DFT results

[DFT-PBE] NaLiClBr (R3m, rhombohedral), -2.25% uniaxial strain along [0001]: lattice constant a = 3.975 Å, lattice constant c = 19.12 Å, density = 2.767 g/cm³, mean distance to the nearest neighbour = 2.736 Å, shortest distance from Na to its first shell of neighbours = 2.804 Å, longest distance from Na to its first shell of neighbours = 2.941 Å
[DFT-PBEsol] ordered Ta0.2Nb0.8N (Amm2, orthorhombic), +2.4% biaxial strain in the (010) plane: lattice constant a = 2.928 Å, lattice constant b = 2.896 Å, lattice constant c = 26.00 Å, density = 9.380 g/cm³, mean distance to the nearest neighbour = 2.235 Å, shortest distance from Ta to its first shell of neighbours = 2.230 Å
[DFT-r2SCAN] Ba2TaIrO6 (P4/mmm, tetragonal), +1.5% biaxial strain in the (001) plane: lattice constant a = 4.170 Å, lattice constant c = 7.981 Å, density = 8.898 g/cm³, mean distance to the nearest neighbour = 2.173 Å, shortest distance from Ta to its first shell of neighbours = 1.934 Å, longest distance from Ta to its first shell of neighbours = 2.085 Å
[DFT-PBE] ordered W0.5Mo0.5N (P63/mmc, hexagonal): lattice constant a = 2.852 Å, lattice constant c = 11.51 Å, density = 12.60 g/cm³, mean distance to the nearest neighbour = 2.176 Å
[DFT-PBEsol] MgInAlO4 (R3m), +1% uniaxial strain along [0001]: lattice constant a = 3.275 Å, lattice constant c = 25.42 Å, density = 4.853 g/cm³, mean distance to the nearest neighbour = 1.950 Å, shortest distance from O to its first shell of neighbours = 1.871 Å, longest distance from O to its first shell of neighbours = 2.183 Å
[DFT-PBEsol] ZnB4Ge (Pmmm, orthorhombic): lattice constant a = 3.042 Å, lattice constant b = 3.537 Å, lattice constant c = 5.290 Å, density = 5.288 g/cm³, mean distance to the nearest neighbour = 1.995 Å, shortest distance from Zn to its first shell of neighbours = 2.488 Å
[DFT-PBEsol] ordered Hf0.75Ti0.25O2 (Pmmm, orthorhombic): lattice constant a = 3.523 Å, lattice constant b = 4.966 Å, lattice constant c = 7.001 Å, density = 9.645 g/cm³, mean distance to the nearest neighbour = 2.125 Å
[DFT-PBEsol] Cs2HfS3 (P21/m, monoclinic), -0.75% uniaxial strain along [001]: lattice constant a = 8.284 Å, lattice constant b = 3.859 Å, lattice constant c = 10.73 Å, density = 5.271 g/cm³, mean distance to the nearest neighbour = 2.755 Å, shortest distance from Hf to its first shell of neighbours = 2.386 Å
[DFT-PBEsol] ordered In0.4Al0.6N (R3m, rhombohedral), +2% biaxial strain in the (0001) plane: lattice constant a = 3.323 Å, lattice constant c = 40.07 Å, density = 4.949 g/cm³, mean distance to the nearest neighbour = 1.943 Å, shortest distance from Al to its first shell of neighbours = 1.864 Å, longest distance from Al to its first shell of neighbours = 2.002 Å
[DFT-PBE] ordered Ge1.5Si1.5N4 (P-6, hexagonal): lattice constant a = 7.891 Å, lattice constant c = 3.017 Å, density = 4.228 g/cm³, mean distance to the nearest neighbour = 1.776 Å, shortest distance from N to its first shell of neighbours = 1.743 Å, longest distance from N to its first shell of neighbours = 1.871 Å
[PBE+U] Hg2Cr2OF6 (I41/amd): lattice constant a = 7.779 Å, lattice constant c = 10.61 Å
[DFT-PBEsol] Cs2SiSe4 (C2/m): lattice constant a = 15.13 Å, lattice constant b = 7.546 Å, lattice constant c = 10.01 Å, density = 4.170 g/cm³, mean distance to the nearest neighbour = 2.656 Å, β of the conventional cell = 121.8 ° [expt.: a = 15.148, b = 7.599, c = 10.057 Å (298 K, X-ray diffraction, on the paper's own axes)]